{"compound": "KRb₂Ag₃O₆", "space_group": "C2/m, monoclinic", "system": "ordered, space group C2/m, 33% unlike pairs", "method": "r2SCAN meta-GGA", "formation energy per atom [eV per atom]": -0.79}
{"compound": "AlPS₂Se₂", "space_group": "P1, triclinic", "method": "HSE06 hybrid DFT", "computed bandgap energy [eV]": 2.81}
{"compound": "Co2PtAl4", "space_group": "R-3m", "system": "R-3m order with 50% unlike pairs", "method": "r2SCAN meta-GGA", "density [g/cm^3]": 7.330, "average nearest-neighbor distance [Å]": 2.434, "cell length a [Å]": 4.079, "unit-cell parameter c [Å]": 39.70}
{"compound": "Sc₂YAlN₄", "space_group": "Cm, monoclinic", "method": "r2SCAN meta-GGA", "hole effective mass mh* harmonically averaged over directions [m₀]": 0.497, "energy relative to the ordered P4mm structure [meV per atom]": -42.99}
{"compound": "Co₂Ag₂CuRh", "space_group": "C2/m, monoclinic", "method": "GGA-PBEsol", "density of electronic states g(E) within roughly 0.4 eV on either side of the Fermi level [states/eV per atom]": 0.975, "near-EF spin polarization [%]": -60.06, "max. atomic spin moment ms [μ_B]": 1.844}
{"compound": "Sc4PtAg3", "space_group": "P4/mmm", "method": "LAK", "remark": "doubtful: it includes the strain energy of another functional's geometry", "formation energy per atom [eV per atom]": -0.43}
{"compound": "Ca₂ZnS₃", "space_group": "P3̄m1, trigonal", "method": "r2SCAN meta-GGA", "volume [Å^3/atom]": 20.7}
{"compound": "InGa₅BSb₇", "space_group": "R3m, rhombohedral", "method": "HSE06 hybrid DFT", "computed bandgap energy [eV]": 0.00}
{"compound": "KYIn2Cl6", "space_group": "R3", "system": "R3 order with 70% unlike pairs", "method": "r2SCAN meta-GGA", "volume [Å^3/atom]": 32.1}
{"compound": "BaGeAs₂O₈", "space_group": "C2/m, monoclinic", "system": "(001) biaxial strain, ε∥ = +1.6%, ε⊥ = 0", "method": "r2SCAN meta-GGA", "threshold energy for strong absorption (10 per micrometer) [eV]": 4.985, "589 nm reflectivity [%]": 8.607, "real refractive index (589 nm)": 1.830, "Im(ñ) at 589 nm": 0.000, "real refractive index (193 nm)": 2.090, "Im(ñ) at 193 nm": 0.464}
{"compound": "TiS2", "system": "sheet", "method": "r2SCAN+SOC", "computed lowest direct bandgap [eV]": 0.631}
{"compound": "C₂H₆Cd", "space_group": "P2₁/c, monoclinic", "system": "+4.5% shear, axes [010] and [100]", "method": "HSE06+D3", "computed lowest direct bandgap [eV]": 4.959, "ΔE vs. the undeformed cell [meV per atom]": 0.277, "shear stress [GPa]": 0.167}
{"compound": "NaBe₄As₃", "space_group": "R3̄m, rhombohedral", "method": "r2SCAN meta-GGA", "cell length a [Å]": 3.778, "unit-cell parameter c [Å]": 31.08, "density [g/cm^3]": 3.680, "average nearest-neighbor distance [Å]": 2.320}
{"compound": "GST124", "system": "2D sheet, +2% uniaxial strain along the shortest lattice vector", "method": "MACE-MPA-0 (machine-learned potential)", "ΔE vs. the undeformed cell [meV per atom]": 1.596, "uniaxial stress (tension positive) [N/m]": 1.101}
{"compound": "Fe5Ni6Al", "space_group": "Immm", "method": "r2SCAN meta-GGA", "magnetic moment per atom [μB/atom]": 1.43}
{"compound": "GaNbO4", "space_group": "C2/m", "system": "+1.5% biaxial strain in the (001) plane", "method": "MACE-MPA-0 (machine-learned potential)", "volume [Å^3/atom]": 13.3, "measured": "unstrained GaNbO4 (C2): volume = 12.59 Å³/atom (diffraction)"}
{"compound": "C₁₀H₆Ga₂F₄N₄", "space_group": "C2/m, monoclinic", "method": "HSE06+D3", "computed lowest direct bandgap [eV]": 4.928}
{"compound": "SrNb2O6", "space_group": "Pbcn", "method": "r2SCAN meta-GGA", "remark": "doubtful", "electron band mass [m₀]": 4.40}
{"compound": "ScBr3", "space_group": "P63/m", "method": "Hartree-Fock", "computed lowest direct bandgap [eV]": 11.09, "measured": "ScBr3 (R-3): optical gap = 3.5 eV (p to d band edge, approximate, optical absorption)"}
{"compound": "Pb₃ZnTe₄", "space_group": "R3̄m, rhombohedral", "method": "HSE06 hybrid DFT", "computed lowest direct bandgap [eV]": 0.974}
{"compound": "ScTi₂AsO₆", "space_group": "R3, rhombohedral", "method": "r2SCAN meta-GGA", "density [g/cm^3]": 4.333, "average nearest-neighbor distance [Å]": 1.918, "cell length a [Å]": 5.370, "unit-cell parameter c [Å]": 14.35, "As-site bond length averaged over the 6 nearest neighbours [Å]": 2.223}
{"compound": "Y2HfIr3", "space_group": "P4/mmm", "method": "LAK", "density of electronic states g(E) within roughly 0.2 eV on either side of the Fermi level [states/eV per atom]": 0.362}
{"compound": "InGa₂Al₃As₆", "space_group": "R3, rhombohedral", "method": "GGA-PBEsol", "bulk modulus [GPa]": 68}
{"compound": "CsReCl₆", "space_group": "R3̄m, rhombohedral", "system": "2 GPa", "method": "r2SCAN meta-GGA", "magnetic moment per atom [μB/atom]": 0.25}